DFT results

At the revPBE level, Ge$_2$PbSn$_3$ (No. 156) shows an E$_f$ of 0.15 eV atom⁻¹.

At the PBEsol+D3(BJ) level, HgSeTe$_2$Zn$_2$ (No. 119) shows an elastic-constant Debye temperature T$_D$ of 175.0 K.

According to DFT (LDA), Co$_3$Ni$_2$Si$_{10}$ (No. 12) (+2% uniaxial deformation along [001], cell otherwise fixed) has a density of electronic states g(E) within roughly 0.4 eV on either side of the Fermi level of 0.227 states/eV per atom.

According to Stillinger-Weber (force field), ordered HgS$_{0.875}$Se$_{0.125}$ (No. 156) has a Hill-averaged shear modulus G$_H$ of 23.43 GPa, a VRH Young's modulus of 62.87 GPa, an elastic constant C$_{11}$ of 99.33 GPa, an elastic constant C$_{12}$ of 52.18 GPa, an elastic constant C$_{13}$ of 47.18 GPa and an elastic constant C$_{33}$ of 103.9 GPa.

At the revPBE level, Na$_2$O$_2$Pb (No. 15) shows a V/N of 21.8 Å3/atom.

According to DFT-PBEsol, SnZrSi2O8 (Amm2) (at 1.5 GPa) has a calculated direct gap E$_g$,dir of 3.030 eV.

At the DFT-PBEsol level, CoGe$_2$Ni (No. 25) shows a density of electronic states g(E) within roughly 0.2 eV on either side of the Fermi level of 0.475 states/eV per atom, an average electron speed at the Fermi level of 3.380 10⁵ m/s, a degree of spin polarisation around E$_F$ of -42.35 % and a maximum atom-resolved spin moment of 0.374 μB.

At the DFT-PBE level, ordered YTa$_{0.5}$Nb$_{0.5}$O$_4$ (No. 5) shows a V/N of 12.5 Å3/atom.

At the DFT-PBE level, CSi5 (P3m1) shows a density of electronic states g(E) within roughly 0.2 eV on either side of the Fermi level of 0.098 states/eV per atom, a Hill-averaged shear modulus G$_H$ of 62.73 GPa, a VRH Young's modulus of 155.2 GPa, an elastic constant C$_{11}$ of 164.0 GPa, an elastic constant C$_{12}$ of 51.01 GPa and an elastic constant C$_{13}$ of 53.70 GPa.

At the hybrid DFT (HSE06) level, BaO$_6$PbZr$_2$ (No. 123) ([100] axis strained uniaxially by -2%) shows a calculated VBM–CBM gap of 4.53 eV.

According to DFT-PBEsol, GeTi$_3$ (No. 223) has an E$_f$ of -0.47 eV atom⁻¹.

At the DFT-PBE level, MnPd (No. 166) (remark: not the ground state) shows a V/N of 15.2 Å3/atom. When MnPd (P4/mmm) is measured, the volume is 14.84 Å³/atom (diffraction).

According to revPBE, ordered Hg$_{0.5}$Cd$_{0.5}$S$_{0.5}$Se$_{0.5}$ (No. 25) has a B$_0$ of 45 GPa.

According to DFT (r2SCAN), CNZr$_2$ (No. 123) (remark: without LO-TO splitting) has a highest-frequency Γ mode without LO–TO splitting of 512 1/cm.

According to DFT-PBEsol, Al$_2$InO$_6$Sc (No. 146) (-3% (0001) biaxial strain) has an energy relative to the unstrained structure of 28.52 meV/atom and a half-trace of the in-plane stress tensor (compression negative) of -15.44 GPa.

At the DFT (LDA) level, ilmenite MgO$_3$Ti shows a V/N of 9.9 Å3/atom. Experimentally, it has a volume of 10.25 Å³/atom (diffraction).